{"compound": "Fe_W + H adatom pair in a suspended 2H-WSe2 monolayer", "method": "rev-vdW-DF2", "remark": "the same atoms are lower as another defect; such values missed their lab check", "(-/2-) charge transition level above the VBM [eV]": 2.74, "(-/2-) charge transition level below the CBM [eV]": -1.14, "ε(-1/-2) − E_vac [eV]": -2.58}
{"compound": "anatase (titanium dioxide)", "system": "substitutional Mg impurity at the Ti site", "method": "r2SCAN", "remark": "this charge state isn't settled", "nearest-neighbour Mg–O distance, charge state +2 [Å]": 1.91, "Δr(Mg) from the lattice site, q = +2 [Å]": 0.16, "nearest-neighbour Mg–O distance, charge state +1 [Å]": 1.88, "Δr(Mg) from the lattice site, q = +1 [Å]": 0.46}
{"compound": "the gas-phase dissociative ionization e⁻ + GeCl3(NSi2H6) → GeCl3⁺ + NSi2H6 + 2 e⁻", "method": "r2SCAN-D4//ωB97X-D3(BJ)", "remark": "not checked against measurements", "Eth (thermochemical, 0 K) [eV]": 12.08}
{"compound": "gas-phase reaction e + Hf(CF3)Cl3 → Hf(CF3)Cl2⁺ + Cl + 2e with rearrangement of the fragment ion", "method": "B2GP-PLYP-D3(BJ)//ωB97X-D3(BJ)", "remark": "not checked against measurements", "Eth (thermochemical, 0 K) [eV]": 11.00}
{"compound": "thermal ALD of IrAl on Al/Ir-terminated IrAl(110) from Ir(acac)3, then Al(N(CH3)2)3, then H2", "system": "doses: 10 Pa for 2 s then 100 Pa for 10 s then 100 Pa for 10 s, with 5 s purges, acac: acetylacetonate", "method": "a mean-field microkinetic model on rev-vdW-DF2 (worse than guessing on published processes)", "remark": "this model missed its lab check; the model has no sink for the precursor's carbon, so any that stays limits growth; the cycles deposit an excess of the co-reactant's metal, with solid Al4C3 favoured", "net GPC (Al, 400 °C) [atoms/nm²]": 2.0, "net GPC (Ir, 400 °C) [atoms/nm²]": 0.00}
{"compound": "bare β-Si3N4(0001)", "system": "etch step *Si + *NH2 + HCl(g) → *Si-Cl + NH3(g) (HCl turning NH2 into NH3; once the site has reacted with 2 HCl), 1.50 nm² cell", "method": "transition-state theory on r2SCAN+rVV10", "remark": "not checked against measurements; the products lie above the transition state; the surface is metastable, as it has a lower form", "log10 of the elementary-step rate per free surface site in s⁻¹ from the gas at p = 1 Torr and T = 250 °C": 4.2, "log10 of the elementary-step rate per free surface site in s⁻¹ from the gas at p = 1 Torr and T = 600 °C": 3.8, "log₁₀ of the surface reaction rate constant k (s⁻¹) from the adsorbed state at 25 °C": 4.0, "log₁₀ of the surface reaction rate constant k (s⁻¹) from the adsorbed state at 250 °C": 7.8, "log₁₀ of the surface reaction rate constant k (s⁻¹) from the adsorbed state at 600 °C": 9.9}
{"compound": "F interstitial in an amorphous Ga-Zn mixed oxide (Ga:Zn = 2:1 by moles of metal)", "system": "fluoride site at q = -1, bond lengths F–Ga 1.99 Å, F–Zn 2.07 and 2.40 Å, Fermi level at the CBM, relative to ½F2", "method": "DD-PBE0", "remark": "a learned potential made the glass; not checked against measurements; one site in one model", "energy required to form the defect in charge state -1 [eV]": -4.21}
{"compound": "Lu1 Tl3", "space_group": "Pm-3m", "method": "r2SCAN", "cell length a [Å]": 4.693, "experiment": "a = 4.653 Å (diffraction)"}
{"compound": "decomposition of SiF2N(CH3)2* to N(CH3)2* + SiF2* on the Si-terminated (10-11) facet of hexagonal-phase MoSi2", "method": "rev-vdW-DF2", "remark": "not checked against measurements", "ΔE_rxn (species adsorbed separately) [eV]": 0.09}
{"compound": "Cl⁺ fragment ion production via e⁻ + NbCl5(CO) → NbCl4(CO) + Cl⁺ + 2e⁻ in the gas phase", "method": "r2SCAN-D4//ωB97X-D3(BJ)", "remark": "not checked against measurements", "Eth (thermochemical, 0 K) [eV]": 16.04}
{"compound": "m-zirconia", "system": "substitutional Te impurity at the O site, oxygen site having 4 zirconium neighbours, mean distance 2.21 Å, excess of spin-up over spin-down worth 0 μB at charge +6 and 1 μB at charge +5", "method": "HISS", "remark": "it has rearranged away from the named sites; one charge is never the lowest (negative U); an unsure charge correction; this method missed its lab check", "(6+/5+) charge transition level above the VBM [eV]": 2.23, "(6+/5+) charge transition level below the CBM [eV]": 3.90}
{"compound": "P in place of one Ru atom 4.2 Å below the Al/Ru-terminated RuAl(110) surface", "method": "rev-vdW-DF2", "remark": "this method missed its lab check on pure metals", "E_form(P_Ru) with respect to PH3(g) − 3/2 H2(g) and solid Ru [eV]": 0.66}
{"compound": "gaseous SiCl2(NMe3)", "method": "PBE0-D3(BJ)", "dipole moment [D]": 6.05, "highest occupied molecular orbital (HOMO) energy [eV]": -6.20, "calculated ΔE_HOMO-LUMO [eV]": 5.71, "E_ZPVE [kJ/mol]": 334.0, "S⦵(298 K) [J/(mol K)]": 401, "harmonic frequency of the mode with the highest IR intensity [cm-1]": 458}
{"compound": "free-standing wz-ZnO(11-20) (bulk space group P6_3mc, thickness of 10 cation layers)", "system": "NH3 uptake: 1 per 29 Å² per face", "method": "r2SCAN+rVV10", "remark": "not checked against measurements; sensitive to the arrangement of H; the k-mesh can miss a band edge", "EA (bulk band edge, mean of both faces) [eV]": 3.13}
{"compound": "a-InGaZnO4 (6.9 OH/nm²)", "system": "reaction [C4H9S]* + Ru(tmm)(CO)3 → [C4H9S]Ru(tmm)(CO)2* + CO (Ru(tmm)(CO)3 = tricarbonyl(trimethylenemethane)ruthenium) at a full inhibitor layer of butanethiol (bound by BuSH + OH* → C4H9S* + H2O; 5.2 per nm²), less one molecule per cell,, 1.16 nm² supercell", "method": "optB88-vdW//r2SCAN+rVV10", "remark": "not checked against measurements; one patch of a glass that a learned potential made; the slab has a lower form", "adsorbed-product state energy with respect to the isolated reactants [eV]": 1.21}
{"compound": "free-standing (111) slab of monoclinic (P21/c) HfO2 with 5 cation layers", "system": "2 substitutional (NH)_O per 49 Å² of each surface", "method": "r2SCAN+rVV10", "remark": "not checked against measurements; sensitive to the arrangement of H; the k-mesh can miss a band edge", "mean ionization potential (IP) of the top and bottom surfaces [eV]": 6.09, "electron affinity averaged over both surfaces [eV]": 1.65, "calculated band gap Eg (counting any surface states) [eV]": 4.44}
{"compound": "a-SiO2 (4.1 OH/nm²)", "system": "reaction O-H* + Mo(NMe2)4 → O-Mo(NMe2)3* + HNMe2 (Mo(NMe2)4 = tetrakis(dimethylamido)molybdenum) at a full inhibitor layer of (dimethylamino)trimethylsilane (bound by SiMe3(NMe2) + H* → SiC3H9* + C2H7N; 2.8 per nm²), less one molecule per cell,, 1.45 nm² supercell", "method": "r2SCAN+rVV10", "remark": "not checked against measurements; one patch of a glass that a learned potential made; the slab has a lower form", "reaction energy including product desorption, relative to the separated reactants [eV]": -0.20}
{"compound": "an O vacancy holding one H in amorphous In-Ga-Zn oxide (In:Ga:Zn = 3:1:1)", "system": "20 sampled sites that can trap electrons, Fermi level at the conduction band minimum", "method": "HSE06", "remark": "a learned potential made the glass; not checked against measurements", "percentage of sites favoring the +1 charge state energetically [%]": 100}
{"compound": "hydroxylated MgO(111), with 13.1 bridging OH per nm²", "system": "etch step *Mg + *OH + HBr(g) → *Mg-Br + H2O(g) (HBr turning OH into H2O), 0.91 nm² cell", "method": "HSE06-D3(BJ)//r2SCAN+rVV10", "remark": "not checked against measurements", "energy of reaction for infinitely separated reactants and products [eV]": -0.67}
{"compound": "amorphous WO3 with 4.1 OH per nm² (a model of tungsten's native oxide)", "system": "bis(ethylcyclopentadienyl)ruthenium adsorbed on a full inhibitor layer of trimethoxy(propyl)silane (bound by Si(nPr)(OMe)3 + H* → SiC5H13O2* + CH4O; 2.0 per nm²), less one molecule per cell,, 1.46 nm² cell, gas at 10 Pa", "method": "transition-state theory on optB88-vdW//r2SCAN+rVV10", "remark": "not checked against measurements; one patch of a glass that a learned potential made; with estimated vibrations", "log10 θeq of the intact molecule at 250 °C, neglecting reactions": -1.8}
{"compound": "gas-phase reaction GaCl2(NSi2H6) → GaCl2 + NSi2H6", "system": "NSi2H6: disilylamido", "method": "CCSD(T)//PBE0-D3(BJ)", "remark": "not checked against measurements", "bond dissociation enthalpy, ΔH_298 [kJ/mol]": 398.3}
{"compound": "bare CoSi2(111) slab whose topmost trilayer is Si–Co–Si", "system": "surface Co atom (bonded to 6 Si, and to C of the adsorbate; 0.1 Å below the adsorbate-free surface's top heavy atom) beside intact adsorbed CoCp(CO)2, adsorption density 0.91 nm⁻²", "method": "r2SCAN ΔSCF on r2SCAN+rVV10 geometries", "remark": "its lab check passed, but had no case like this; partly dissociated, with a bond stretched by over 18%; its calibration, in a metal, may not carry over", "EB(Co 2p3/2) (EF = 0, calibrated to one experimental line) [eV]": 778.85}
{"compound": "gaseous CoF2", "system": "name: cobalt difluoride", "method": "B2GP-PLYP-D3(BJ)//ωB97X-D3(BJ)", "remark": "not checked against measurements", "ionization energy without geometry relaxation [eV]": 11.58, "AIE [eV]": 11.34}
{"compound": "Ag", "space_group": "Fm-3m", "system": "F trapped at a vacancy, F next to 12 Ag", "method": "r2SCAN", "remark": "not checked against measurements; it has a very soft mode at the vacancy, so its vibrations are rough", "vacancy trapping energy of interstitial fluorine with zero-point correction (positive when trapping is favorable) [eV]": 1.31}
{"compound": "gas-phase dissociation AlMe(OiPr) → AlMe + OiPr", "method": "PBE0-D3(BJ)//ωB97X-D3(BJ)", "remark": "not checked against measurements", "BDE at 0 K [eV]": 3.40}
{"compound": "intermediate in the aqueous cleavage of the Si-C bond of Si(OH)3-CH2NH2 (a cluster model of a low-k film, as made or after a plasma) by acid hydrolysis with H3O⁺", "system": "3 further explicit waters, etchant at 1 mol/L, associative path; at this point: adduct", "method": "ωB97M-V/SMD//B3LYP-D4", "Si-C WBO (bond to leaving group)": 0.72, "IAO charge on the central Si atom [e]": 1.79, "leaving C atom charge (IAO) [e]": -0.57}
{"compound": "wurtzite GaN", "space_group": "P63mc", "system": "P on N's site next to P on N's site, in its lowest form at each charge", "method": "r2SCAN", "remark": "not checked against measurements", "Ω_rel for q = +2 with EF at the valence-band maximum [Å3]": 27.3, "relaxation volume for q = +2, EF at the CBM [Å3]": 38.8, "strain derivative of the defect formation energy, dE_f/dε, for biaxial tension in the (001) plane, q = +2, EF at the VBM [meV/%]": -424, "dE_f/dε for uniaxial stress ∥ [100] (ε > 0 in tension, q = +2, EF = E_VBM, min. over orientations) [meV/%]": -226, "strain coefficient of the formation energy (tension positive) for uniaxial loading along [100] with free lateral relaxation, most positive over orientations, charge +2, Fermi level at EV [meV/%]": 22}
{"compound": "tetragonal HfO2:Sc,P (P42/nmc, 9.38% Sc and 9.38% P relative to all cations)", "system": "cell and ions relaxed to zero stress, single Hf26Sc3P3O64 SQS cell", "method": "PBEsol", "remark": "not checked against measurements; the tetragonal cell is distorted, and is tetragonal only on average", "shortest pseudocubic lattice parameter [Å]": 5.005, "bpc (apc ≤ bpc ≤ cpc) [Å]": 5.096, "longest edge of the pseudocubic cell [Å]": 5.159}
{"compound": "aluminum at a Σ = 19 (331)[1-10] symmetrical tilt boundary in an fcc copper bicrystal", "system": "A = 1.11 nm² per solute", "method": "RPBE", "remark": "only its sign in r2SCAN was checked against measurements", "Δ(2γ_int) per solute atom in the Rice-Wang model, solute at its most stable site on either fracture surface (negative = embrittling) [eV]": 0.05}
{"compound": "gas-phase reaction SiH3N(C(CH3)(NCH3))(CH3) → CH3NC(CH3)NCH2 + SiH4", "method": "r2SCAN-D4//PBE0-D3(BJ)", "remark": "not checked against measurements", "ΔH_298K of reaction [kJ/mol]": 175.5}
{"compound": "otherwise hydrogen-covered 4H-SiC(000-1)", "system": "reaction H(g) + Cl* → HCl(g) (abstraction by a radical) at a surface C atom, C-H at a neighbouring site, 0.98 nm² periodic surface cell", "method": "ωB97M-V//r2SCAN+rVV10 with a CCSD(T) cluster correction", "remark": "r2SCAN+rVV10 missed its lab check on barriers", "Ea from the adsorbed state [eV]": 0.18, "transition-state energy relative to the separated reactants [eV]": 0.18, "reverse barrier from the adsorbed products [eV]": 1.13, "overall reaction barrier, maximum energy rise from any state to a subsequent state, including product desorption [eV]": 0.19}
{"compound": "reaction 5 MoO2Br2(g) + 4 Si2Cl6(g) + 17 H2(g) → Mo5Si3(s) + 5 SiBr2Cl2(g) + 14 HCl(g) + 10 H2O(g)", "method": "optB88-vdW//rev-vdW-DF2", "remark": "this method missed its lab check, putting depositions too far uphill", "reaction energy from total electronic energies [eV]": 5.71, "reaction free energy ΔG(T = 200 °C, pi = 1 bar for each gas) [eV]": 4.55, "reaction free energy ΔG(T = 300 °C, pi = 1 bar for each gas) [eV]": 3.95, "reaction free energy ΔG(T = 400 °C, pi = 1 bar for each gas) [eV]": 3.39}